First-principles data

HSE06@PBE predicts that HfGeO<sub>4</sub> [#65] has a calculated band gap of 3.19 eV.
LDA gives a (11-20)-cut slab of NbN (roughly 9 Å in thickness, outermost Nb sites occupied by Ta) a calculated band gap of 0.00 eV.
HSE06@PBE gives a (0001)-oriented surface of lonsdaleite (C) [#194] (8.3 Å layer with hydrogen surface passivation) a calculated band gap of 3.25 eV. In the lab, bulk C (diamond, Fd-3m) shows a band gap of 5.5 eV (300 K).
r2SCAN gives a (110)-cut slab of GaAs (roughly 10 Å in thickness, outermost As sites occupied by Sb) a calculated band gap of 0.64 eV.
r2SCAN predicts that LiPd [#187] has a calculated band gap of 0.00 eV.
HSE06 gives tausonite (SrTiO<sub>3</sub>) a calculated band gap of 3.19 eV. Measurements on SrTiO3 (Pm-3m) find a band gap of 3.26 eV (an indirect gap, at a low temperature, by optical absorption, on a single crystal).
LDA gives a (11-20)-oriented surface of CdHgAsI [#160] (8.9 Å thick layer) a calculated band gap of 1.14 eV.
LDA gives InGaAlAs<sub>3</sub> [#156] a calculated band gap of 0.21 eV.